Calculated properties

Hartree-Fock predicts that LaIrPoO6 (space group P312, No. 149) has a volume of 14.6 Å³/atom.
PBEsol gives SrMo2O4 (space group I4_1/amd, No. 141) a volume of 12.3 Å³/atom.
SevenNet-0+D3(BJ) (machine-learned potential) predicts that 3R-MoS2 (+1.5% [11-20] uniaxial strain) has a volume of 17.2 Å³/atom. When unstrained MoS2 (R3m) is measured, the volume is 17.68 Å³/atom (diffraction).
SevenNet-0 (machine-learned potential) gives Sc3MoRu4 (space group P4/mmm, No. 123) a volume of 16.1 Å³/atom.
LDA predicts that GaAlBAs3 (space group Imm2, No. 44) has a volume of 19.0 Å³/atom.
r²SCAN predicts that RhSn2 (space group I4/mcm, No. 140) has a volume of 19.7 Å³/atom. In experiments on it, the volume is 19.37 Å³/atom (diffraction).
PBEsol predicts that ordered Sn0.25Si0.25Ge0.5 (space group R3m, No. 160) has a volume of 24.7 Å³/atom.
r²SCAN gives Zn2Co2N (space group P4/mmm, No. 123) a volume of 11.0 Å³/atom.
HSE06 predicts that ordered Mg0.25Hg0.75Te (space group P3m1, No. 156) has a volume of 35.0 Å³/atom.
SOGGA predicts that Zn3Al (space group Imm2) (remark: doubtful: it relaxed to a cell whose proportions differ from the given one's by over 8%) has a volume of 14.7 Å³/atom.
MACE-MPA-0 (machine-learned potential) gives Sr2Ga2Al (space group Immm, No. 71) (remark: doubtful: it relaxed to a cell whose proportions differ from the given one's by over 8%) a volume of 27.9 Å³/atom.
HSE06 gives ordered Ge2.5Sn1.5C3 (space group Cm, No. 8) a volume of 16.2 Å³/atom.
PET-OMAD-S+D3(BJ) (machine-learned potential) gives GePTe3 (space group R-3, No. 148) (ε_biax = +3% in the (0001) plane) a volume of 26.1 Å³/atom.
LDA predicts that CdZnSn2Sb4 (space group I-4, No. 82) has a volume of 31.6 Å³/atom.
HSE06 gives Pb2Zn4S5Se (space group R3m, No. 160) a volume of 24.8 Å³/atom.
BEEF-vdW predicts that TaSiC2 (space group P6_3mc, No. 186) has a volume of 12.4 Å³/atom.
PBEsol predicts that Nb6CN2 (space group P312, No. 149) has a volume of 13.3 Å³/atom.
PBEsol+D3 gives SrAg5 (space group F-43m, No. 216) a volume of 19.6 Å³/atom. In experiments on SrAg5 (P6/mmm), the volume is 21.47 Å³/atom (diffraction).
SOGGA gives beta-BeO a volume of 7.1 Å³/atom. Experiment gives it a volume of 6.97 Å³/atom (diffraction).
WC predicts that Ba2AgO4 (space group I4/mmm, No. 139) has a volume of 16.0 Å³/atom.
PET-OMat-S (machine-learned potential) predicts that MnCoNiTl (space group F-43m) has a volume of 14.2 Å³/atom.
Stillinger-Weber (force field) gives Cd2ZnS3 (space group P6_3mc, No. 186) a volume of 23.0 Å³/atom.
PET-OMAD-S (machine-learned potential) gives LiCuO (space group I4/mmm, No. 139) a volume of 11.1 Å³/atom. Experimentally, it has a volume of 11.50 Å³/atom (diffraction).
PBEsol gives cubic antiperovskite Ca3AuN (-2.4% [001] uniaxial strain) a volume of 21.4 Å³/atom. When unstrained Ca3AuN (Pm-3m) is measured, the volume is 22.42 Å³/atom (diffraction).
WC gives Hf2CO (space group I41/amd) a volume of 12.0 Å³/atom.
SevenNet-l3i5 (machine-learned potential) gives Cs2ZnCl5 (space group P4/mmm, No. 123) a volume of 35.4 Å³/atom.
PBEsol predicts that SrAg6F8 (space group R-3) (-3% uniaxial strain along [1-100]) has a volume of 15.2 Å³/atom.
WC predicts that SnGe2C (space group Pmm2, No. 25) has a volume of 19.1 Å³/atom.
GFN1-xTB (tight binding) gives In2GaN3 (space group P-3m1, No. 164) a volume of 13.1 Å³/atom.
HSE06 gives Ti3Ru2In3 (space group P-62m, No. 189) a volume of 17.4 Å³/atom.
PBEsol gives PtGeSi (space group P-62m, No. 189) a volume of 16.2 Å³/atom.
LDA gives ordered PbSi0.5Ge1.5 (space group Cm, No. 8) a volume of 25.9 Å³/atom.